{"formula": "Ca4GeTe5", "sg": "I4/mmm, tetragonal", "xc": "PET-OMAD-S (machine-learned potential)", "E_f [eV per atom]": -1.32}
{"formula": "Sn4SrSe5", "sg": "Immm, orthorhombic", "case": "-2% uniaxial strain along [010]", "xc": "DFT-r2SCAN", "a-axis lattice constant [Å]": 4.311, "unit-cell parameter b [Å]": 5.956, "unit-cell parameter c [Å]": 21.59, "density [g/cm³]": 5.736, "mean nearest-neighbour (NN) spacing [Å]": 2.978, "minimum first-shell distance around Sr [Å]": 2.978}
{"formula": "BaAs2InS4", "sg": "I222, orthorhombic", "xc": "mBEEF", "calculated band gap [eV]": 0.00}
{"formula": "Zn4O3S", "sg": "I-42m", "xc": "DD-r2SCANH", "calculated band gap [eV]": 2.96}
{"formula": "MnGaGe", "sg": "P4/nmm", "case": "-2.4% uniaxial strain along [100], other dimensions held", "xc": "DFT-r2SCAN", "remark": "without LO-TO splitting", "maximum zone-center phonon frequency (no LO-TO splitting) [cm^-1]": 267}
{"formula": "Pd9AlIn2", "sg": "Immm", "xc": "DFT-HSE06", "calculated band gap [eV]": 0.00}
{"formula": "In2Au", "sg": "I4/mcm, tetragonal", "xc": "DFT-r2SCAN", "volume per atom [Å³/atom]": 22.2, "experimental value": "In2Au (Fm-3m): volume 22.91 Å³/atom (diffraction)"}
{"formula": "ordered LiScSe1.5Te0.5", "sg": "C2, monoclinic", "xc": "DFT-PBEsol", "CBM effective mass [mₑ]": 1.12}